C6H6N10O8 (P-1): theory against experiment

### Volume
| source | value | notes |
|---|---|---|
| experiment | 10.20 Å³/atom | 153 K, diffraction |
| r2SCAN+rVV10 | 9.69 Å³/atom | calculated |